Calculated properties

lithium silver chloride LiAgCl2 [P-4m2] / AM05 (remark: without LO-TO splitting) / highest-frequency Γ mode without LO–TO splitting: 306 1/cm
Ga2Sc4CN [P-3m1] / mBEEF / electronic DOS in a window of about ±0.2 eV centered on the Fermi energy: 0.372 states/eV per atom
Ti3Pt3GeSi2 [Imm2] / TASK / harmonic average of the effective mass of holes over crystal directions: 0.625 m0
cesium iodide CsI2 [C2/m], (100) biaxial strain, ε = -1% / GGA-PBEsol / εs: 10.9
GaInS2Se [Cmc2_1], uniaxial strain ε = -0.75% along [010] / r²SCAN+D3(BJ) / mean atomic volume: 23.2 Å³ per atom
TaNbSi2C4 [P3m1] / HSEsol / calculated Eg: 0.00 eV
silver aluminum ditelluride (AgAlTe2) [P-4m2] / GGA-PBEsol (remark: without LO-TO splitting) / highest-frequency Γ mode without LO–TO splitting: 340 1/cm
AlIn2As2Sb [I-4m2], under an applied pressure of 1.5 GPa / r²SCAN+D3(BJ) / mean atomic volume: 27.4 Å³ per atom
Ti-V-Al compound TiVAl2 [P4/mmm] / r²SCAN / lattice constant a: 2.735 angstrom / unit cell dimension c: 8.035 angstrom / density: 4.222 g/cc / avg. NN distance rNN: 2.732 angstrom
SrSi [R-3m] / r²SCAN+D3(BJ) / mean atomic volume: 30.0 Å³ per atom; vs experimental value: SrSi (Cmcm): volume 27.64 Å³/atom (diffraction)
Ac4N2SeO2 [C2/m] / GGA-PBEsol / effective mass of electrons: 0.41 m0
Ru2O5 [C2/m] / r²SCAN / θD from elastic constants: 456.7 K
lithium iron fluoride LiFeF4 [Cmmm], +1.6% [100] uniaxial strain, lateral dimensions fixed / LDA+U / calculated Eg: 2.85 eV
Pt-Au-Cu compound Pt2AuCu [P4mm] / EAM (force field) / lowest zone-center optical phonon frequency (negative if imaginary): 67.52 1/cm
sodium lithium tantalum oxide NaLi2Ta3O6 [Cm] / Hartree-Fock / calculated Eg: 8.50 eV
Al3GaAsSb3 [R3m] / HSE / calculated Eg: 0.88 eV
discandium trisulfide (Sc2S3) [C2/m] / r²SCAN+D3(BJ)-ATM / average high-frequency dielectric constant: 7.153 / long-wavelength index of refraction (isotropic average): 2.675
Mg2Hf2Zr [I4/mmm] / r²SCAN+SOC / mean atomic volume: 22.3 Å³ per atom
SrTe [P63/mmc], -2.4% uniaxial strain along [11-20] / PET-MAD-S 1.6 (machine-learned potential) / elastic strain energy: 3.041 meV per atom / stress along the uniaxial loading direction (positive for tension): -1.084 GPa
Ta-Ru-Co compound TaRuCo [P6_3/mmc], uniaxial strain ε = -3% along [0001] / LDA / electronic DOS in a window of about ±0.2 eV centered on the Fermi energy: 0.653 states/eV per atom / elastic strain energy: 16.37 meV per atom / stress along the uniaxial loading direction (positive for tension): -13.63 GPa
MoRh2Zn [P4/mmm] / PET-MAD-S 1.6 (machine-learned potential) / E_form: -0.34 eV/atom
K5AgO2Po [P4/mmm] / PET-MAD-S 1.6 (machine-learned potential) (remark: without LO-TO splitting) / highest-frequency Γ mode without LO–TO splitting: 534 1/cm
ScO2 [P-1], +2% uniaxial strain along [001] / HSE03 / electronic DOS in a window of about ±0.2 eV centered on the Fermi energy: 0.174 states/eV per atom / elastic strain energy: 1.405 meV per atom / stress along the uniaxial loading direction (positive for tension): 1.495 GPa
Li3BrICl [Cc], (100) biaxial strain, ε = +0.75% / GW (G0W0 from r²SCAN) / calculated smallest direct gap: 7.019 eV